| crystal | symmetry | system | theory | remark | result | experimental value |
|---|---|---|---|---|---|---|
| alpha-GaGeTe | - | - | r²SCAN | - | formation energy -0.30 eV per atom | - |
| Mg3(AsO4)2 | Cmce | - | r2SCAN+U | - | calculated least direct gap 4.04 eV; calculated band gap with spin-orbit coupling 3.84 eV | - |
| TiNiSi-type MnNiSi | - | (210) surface | r²SCAN | - | adsorption energy of C by r2SCAN 3.15 eV | - |
| Sc-Rh-Al compound Sc$_{16}$RhAl$_{47}$ | I4/mmm | (001) surface | r²SCAN | - | surface energy 1.52 J/m² | - |
| NiMn$_2$S$_4$ (nickel manganese sulfide) | Imma | (001) surface | r²SCAN | - | surface energy 0.55 J/m² | - |
| Mg$_2$InPN$_4$ | Pmn2$_1$ | - | a calculation of effective masses (r2SCAN on HSE06's structure, without spin-orbit coupling) | - | distance from the electrons' edge to the other spin's 0.00 eV; electrons' distance to the next band at their edge 1.52 eV; holes' least distance to the next band, among the states near their edge 0.41 eV; hole mass in the lightest direction 0.84 mₑ; hole mass in the heaviest direction 8.17 mₑ; distance from the holes' edge to the other spin's 0.00 eV | - |
| Ruddlesden-Popper Sr$_4$Fe$_3$O$_{10}$ | - | - | r²SCAN | - | elongation of the equilibrium shape 1; flatness of the equilibrium shape 1.47; share of the equilibrium shape on its main form of face 44 %; mean surface energy of the equilibrium shape 0.841 J/m²; formation energy of a 5 nm particle -2.297 eV per atom; sphericity of the equilibrium shape 0.83 | - |
| Tm$_2$CoSi$_2$ (thulium cobalt silicide) | C2/m | - | r²SCAN | - | elongation of the equilibrium shape 1.24; flatness of the equilibrium shape 1.134; share of the equilibrium shape on its main form of face 24 %; mean surface energy of the equilibrium shape 1.47 J/m²; formation energy of a 5 nm particle -0.589 eV per atom; sphericity of the equilibrium shape 0.92 | - |
| Ba$_4$LuAu$_7$F$_{32}$ (barium lutetium gold fluoride) | P1 | - | r²SCAN | - | bulk modulus 23 GPa | - |
| Sr-Zn-Al compound Sr$_2$Zn$_2$Al | Immm | compare: elements | PBEsol | - | volume in PBEsol 25.45 Å³ per atom; formation energy in PBEsol -0.220 eV per atom | - |
| Na$_2$Mo$_2$O$_5$(SeO$_3$)$_2$ | C2/c | - | HSE06 | - | magnetic moment 0.00 μB per atom | - |
| PrNiGe$_2$ (praseodymium nickel germanide) | Cmcm | - | r²SCAN | - | shear modulus 56 GPa; Young's modulus 142 GPa | - |
| Cs2GeCl6 | Fm-3m | neutral Ge vacancy | r²SCAN | - | change of the net moment by a vacancy 0.00 μB | - |
| Cs$_8$Cu$_{16}$PdV$_7$Se$_{32}$ | P1 | - | r2SCAN+rVV10 | - | density 5.11 g/cm³; energy above competing phases 28 meV/atom; cohesive energy 3.87 eV/atom | - |
| BaPdGe$_3$ (barium palladium germanide) | I4mm | - | r²SCAN | - | mean energy of a set of vacancies 1.19 eV | - |
| Fe-Al compound Fe$_2$Al | C2/m | (131) surface | r²SCAN | - | surface energy 2.12 J/m² | - |
| Sn$_{16}$(AsF$_3$)(BF$_4$)$_7$F$_{25}$ | Cm | - | HSE06 | - | calculated least direct gap 5.17 eV; calculated band gap with spin-orbit coupling 5.06 eV | - |
| Li4Tb3Sn4 | Immm | (011) surface | r²SCAN | on (011), N next to Tb, H to Sn and Tb | barrier to splitting adsorbed NH3 in r2SCAN 1.05 eV; transition-state energy for splitting NH3 in r2SCAN -0.05 eV | - |
| Sc$_2$NiSi$_3$ (scandium nickel silicide) | P6/mmm | - | r²SCAN | - | bulk modulus 117 GPa | - |
| CdSb2 | I4122 | (110) surface | r2SCAN+rVV10 | - | adsorption energy of H2O by the try's functional -0.59 eV | - |
| c-Zr$_3$N$_4$ | - | - | HSE06 | - | calculated least direct gap 1.56 eV; calculated band gap with spin-orbit coupling 1.52 eV; density 7.16 g/cm³; energy above competing phases 58 meV/atom | band gap = 1.6 eV (cubic Th3P4 type, direct; spectroscopy combined with theory, soft X-ray spectroscopy), band gap = 1.6 eV (cubic (c-Zr3N4)), density = 7.15 g/cm³ (cubic (c-Zr3N4)) |
| C40 CrSi$_2$ | P6$_2$22 | - | r2SCAN+rVV10 | - | magnetic moment 0.00 μB per atom | - |
| Gd$_4$Zr$_3$O$_{12}$ (gadolinium zirconium oxide) | P$\bar{1}$ | - | r²SCAN | - | density 6.99 g/cm³; energy above competing phases -25 meV/atom; cohesive energy 7.31 eV/atom | - |
| Sr$_{16}$CaZn$_7$P$_{16}$ (strontium calcium zinc phosphide) | P1 | - | HSEsol | - | calculated band gap 1.58 eV | - |
| Co4AlGe3 | R3 | - | PBEsol | - | magnetic moment 0.12 μB per atom | - |
| Nb$_3$GaN (niobium gallium nitride) | Cmcm | - | r²SCAN | - | bulk modulus 220 GPa | - |
| AgCrP2Se6 | C2 | - | r2SCAN+rVV10 | - | shear modulus 17 GPa; Young's modulus 42 GPa | - |
| lithium niobate-type ZnGeO$_3$ | - | - | derived from HSE06, and from the study of self-trapping (r2SCAN, with the carrier's self-interaction removed), with any spin-orbit correction | - | calculated band gap, with any spin-orbit shift, less the depth of the self-trapped hole's level 2.60 eV | - |
| Cu$_2$SiSe$_2$S | Cmc2$_1$ | - | r2SCAN+rVV10 | - | bulk modulus 81 GPa | - |
| Hf2AsTe2 | R-3m | - | r2SCAN+D4 | - | shear modulus 25 GPa; Young's modulus 62 GPa | - |
| Sr$_8$Bi$_{11}$PO$_{38}$ | P2 | - | r2SCANh | - | volume 15.2 Å³ per atom | - |
| Rb7NbAs4 | Pmn21 | - | HSE06 | - | calculated band gap 1.59 eV | band gap = 1.8 eV |